First-principles data

Li2N4SSi (I-4), temperature: 300 / r2SCAN / lattice thermal conductivity in its best direction at 300 K by the Boltzmann equation in r2SCAN 40.97 W/(m K) / mean lattice thermal conductivity with one isotope of each element at 300 K by the Boltzmann equation in r2SCAN 38.03 W/(m K) / share of the heat-carrying phonons' scattering that is by four-phonon collisions at 300 K by the Boltzmann equation in r2SCAN 4.2 % / free path beyond which half of the heat is carried at 300 K by the Boltzmann equation in r2SCAN 69.0 nm / lattice thermal conductivity along a at 300 K by the Boltzmann equation in r2SCAN 34.38 W/(m K) / lattice thermal conductivity along b at 300 K by the Boltzmann equation in r2SCAN 34.38 W/(m K)
CuSbSe (Pbcn) / r2SCAN+rVV10 / net moment 0.00 μB per atom
MgBeSiO4 (Pnma), no spin / r2SCAN / density 3.02 g/cm³ / cohesive energy 5.95 eV/atom
AsBNb2 (P6_3/mmc) / r2SCAN / volume 14.9 Å³ per atom
O5Se2Zn (Pbcn), (1 0 1) surface plane / r2SCAN+rVV10 / surface energy 0.54 J/m²
ZrSnO4 (P2/c) / HSE06 / computed band gap 5.25 eV
HgIn (Pm-3m), wavelength: 633, thickness: 10 / PBEsol, from the optical spectrum / plasma energy of the free electrons 9.94 eV
Al2Ga3KP6Sn (P6_3mc) / HSE06 / net moment 0.00 μB per atom
Ru4Si3 (Pnma) / r2SCAN / highest zone-centre line's Grüneisen parameter 1.77 / highest zone-centre line's slope with pressure 2.93 cm⁻¹ per GPa / highest vibration at Γ, without the longitudinal shift 402 cm⁻¹ / highest Raman-active line's slope with pressure 2.93 cm⁻¹ per GPa / bulk modulus under hydrostatic pressure 243 GPa / rise of the highest Raman-active line for 1% of linear compression 21.3 cm⁻¹
As2Be8EuP4 (Immm) / r2SCAN+rVV10 / energy of formation -0.45 eV per atom
ramsdellite O2Ti (Pnma) / r2SCAN / bulk modulus 89 GPa [expt.: bulk modulus 309 GPa (quasi-hydrostatic compression in a laser-heated diamond anvil cell)]
AlCNSi (Pmn2_1) / r2SCAN / volume 10.4 Å³ per atom
La3Ag3Bi4 (I-43d), temperature: 900, bands: hse06, carriers: holes, doping: 19 / perturbation theory (r2SCAN) / electronic permittivity, as AMSET was given it 24.8
GeNa4Ru (P4/nmm) / r2SCAN / density 2.49 g/cm³ / cohesive energy 2.50 eV/atom / states at Fermi level 0.498 per eV per atom
B3 MgTe / Meep, on r2SCAN+rVV10 with the gap of HSE06 / wire-grid extinction ratio at 248 nm 56.6 dB / wire-grid transmittance at 248 nm 25 %
InK5Se4 (P2_1/c) / r2SCAN+rVV10 / lattice thermal conductivity in its best direction at 300 K by the Boltzmann equation in r2SCAN 0.45 W/(m K)